1. LiBiO3 [R3c], on the lattice of LiNbO3: DFT (PBEsol) calculated direct band gap 1.188 eV; vs measured: unstrained LiBiO3 (Pccn): optical gap 1.8 eV (diffuse reflectance)
2. C49 titanium disilicide, +1% biaxial strain parallel to (010): DFT (PBE) mean atomic volume 14.5 A^3/atom; vs measured: unstrained TiSi2 (Fddd): volume 14.14 Å³/atom (diffraction)
3. hexagonal ScNbSe2Te2 [P-6m2]: r2SCAN+D3(BJ) density 5.895 g/cm3, average nearest-neighbour interatomic distance 2.741 Å, unit cell dimension a 3.795 Å, unit cell dimension c 12.45 Å, mean Sc-site bond distance (CN = 6) 2.665 Å
4. trigonal titania [P3221]: GFN1-xTB (tight binding) (remark: without LO-TO splitting) highest phonon wavenumber at q = 0 (without LO–TO splitting) 840 cm^-1; vs measured: TiO2 (rutile, P42/mnm): highest zone-centre phonon 826 cm⁻¹ (Raman)
5. hexagonal intermetallic IrCo [P63/mmc], +3.6% biaxial strain parallel to (0001): DFT (PBE) (remark: not the ground state) N(E) within ~0.2 eV of E_F 1.517 states/eV per atom, mean Fermi speed 2.872 10⁵ m/s, spin polarisation in the vicinity of the Fermi level -21.47 %, maximum spin magnetic moment on a single atom 1.666 Bohr magnetons, strain-induced change in total energy 57.08 meV atom⁻¹, average in-plane stress (tensile positive) 17.59 GPa
6. trigonal Ti3Mo3C2N4 [P-3m1]: PET-MAD-S 1.6 (machine-learned potential) elastic tensor component C44 181.9 GPa, VRH Poisson's ratio 0.244, longitudinal sound velocity v_l (polycrystalline) 8.570 km s⁻¹, S-wave velocity of the polycrystalline material 4.986 km s⁻¹, elastic Debye temperature θ_D 759.5 K
7. cubic barium titanium oxide: DFT (r2SCAN) (remark: without LO-TO splitting) highest phonon wavenumber at q = 0 (without LO–TO splitting) 472 cm^-1; vs measured: BaTiO3 (P4mm): highest zone-centre phonon 519 cm⁻¹ (polycrystal, Raman)
8. α-Sn [Fd-3m]: LAK mean atomic volume 38.1 A^3/atom; vs measured: volume 34.19 Å³/atom (diffraction)
9. tetragonal hafnium zirconium sulfide (HfZr3S8) [P-4m2]: SevenNet-0 (machine-learned potential) elastic tensor component C44 7.14 GPa
10. trigonal NaMn7O7F [P3m1], +1.6% axial strain along [0001] at fixed cross-section: DFT (PBEsol) (remark: not the ground state) total magnetic moment per atom 2.19 μB/atom
11. cubic silver copper iodide (Ag3CuI4) [P-43m], +2.4% (110) biaxial strain, out-of-plane dimension fixed: HSE03 calculated band gap 2.17 eV
12. phi-AgIn2 [I4/mcm], +3.6% biaxial strain parallel to (100): DFT (PBEsol) mean atomic volume 22.2 A^3/atom; vs measured: unstrained AgIn2 (I4/mcm): volume 22.17 Å³/atom (diffraction)
13. rhombohedral ZrSiC2 [R3m], +3.6% (0001) biaxial strain, out-of-plane dimension fixed: PBE+SOC calculated band gap 1.09 eV
14. rhombohedral CdZn4S4Te [R3m], -1% biaxial strain parallel to (0001): PET-OMAD-S (machine-learned potential) strain-induced change in total energy 1.615 meV atom⁻¹, average in-plane stress (tensile positive) -1.187 GPa
15. MnPtGe [P63/mmc]: PET-OMat-S (machine-learned potential) (remark: without LO-TO splitting) highest phonon wavenumber at q = 0 (without LO–TO splitting) 223 cm^-1
16. In3GaP4 [Amm2], +0.75% biaxial strain in the (001) plane: PET-MAD-S 1.6 (machine-learned potential) strain-induced change in total energy 0.767 meV atom⁻¹, average in-plane stress (tensile positive) 0.670 GPa
17. hexagonal intermetallic CaZn2 [P6/mmm], -2% biaxial strain parallel to (0001): PBE+D3(BJ) N(E) within ~0.2 eV of E_F 0.658 states/eV per atom, mean Fermi speed 6.645 10⁵ m/s
18. K2Te [Fm-3m], +5.4% shear strain between [001] and [110]: DFT (PBEsol) calculated direct band gap 1.826 eV
19. hexagonal ZrPd6Ge3Si3 [P-6m2]: DFT (r2SCAN) mean atomic volume 15.8 A^3/atom
20. trigonal Ga4Al4P7As [P3m1], ε_[0001] = -1%, uniaxial: DFT (PBEsol) mean atomic volume 20.5 A^3/atom
21. CaMn2Sb2 [P-3m1], -2.4% biaxial strain in the (0001) plane: DFT (PBEsol) total magnetic moment per atom 0.00 μB/atom
22. orthorhombic rubidium europium tantalum oxide (Rb2EuTa2O7) [Cmcm]: PBE+U total magnetic moment per atom 0.58 μB/atom
23. hexagonal intermetallic Mn3Sn [P63/mmc], +0.5% biaxial strain parallel to (0001): DFT (PBE) (remark: doubtful) N(E) within ~0.2 eV of E_F 0.796 states/eV per atom, spin polarisation in the vicinity of the Fermi level -9.75 %
24. monoclinic hafnium vanadium selenide (HfVSe4) [Pc]: SevenNet-l3i5 (machine-learned potential) mean atomic volume 22.2 A^3/atom